Li3LuI6 (P-31m, No. 162)
functional: r2SCAN+rVV10
mass density: 4.92 g/cc
energy relative to the most stable decomposition products: 3 meV per atom
cohesive energy: 3.25 eV/atom

AgScSe2 (R3m)
functional: r2SCAN+D4
mass density: 5.49 g/cc
energy relative to the most stable decomposition products: 19 meV per atom
measured: AgScSe2 (orthorhombic, AgErSe2 type, P212121): density = 5.33 g/cm³ (X-ray density)

BaZn2(PO4)2 (R-3)
functional: r²SCAN
net spin moment: 0.00 μ_B/atom

SrCaPb2O6 (Pmn21, No. 31)
functional: r²SCAN
formation enthalpy: -1.94 eV/atom

FeTaV2O8 (P2/m, No. 10)
functional: r2SCANh
energy gap at the r²SCANh level: 1.43 eV
ΔE_g (smallest vertical gap minus band gap, r²SCANh): 0.23 eV

Cs2VF4 (I4/mmm, No. 139)
functional: r2SCAN+U
calculated lowest direct bandgap: 2.93 eV

CuCr2S4 (Cmmm)
functional: GGA-PBE
volume: 16.6 Å³ per atom
measured: CuCr2S4 (Fd-3m): volume = 16.86 Å³/atom (diffraction)

Pd3SeS3Cl2 (Cm)
functional: r2SCAN+rVV10
volume: 20.5 Å³ per atom

Ba(PF6)2 (P-1)
functional: rev-vdW-DF2
volume: 13.7 Å³ per atom

HfNI (hafnium nitride iodide) (R-3m, No. 166)
functional: r2SCAN+rVV10
net spin moment: 0.00 μ_B/atom

Cs2NaIrF6 (P-3m1, No. 164)
functional: r²SCAN
ion-clamped dielectric constant (r²SCAN): 2.32

Cs2PdI4Br2 (I4/mmm, No. 139)
functional: r2SCAN+rVV10
formation enthalpy: -1.02 eV/atom

CsAsSO6 (P21/m, No. 11)
functional: r2SCAN+rVV10
net spin moment: 0.00 μ_B/atom

NaTmO2 (R-3m, No. 166)
functional: r²SCAN
remark: 4f levels left out
calculated band gap: 5.08 eV

Cs2CuO2 (Immm, No. 71)
functional: r²SCAN
mass density: 4.58 g/cc
energy relative to the most stable decomposition products: 39 meV per atom
cohesive energy: 3.31 eV/atom

LiYCdTe3 (R3m)
functional: r2SCAN+rVV10
volume: 30.6 Å³ per atom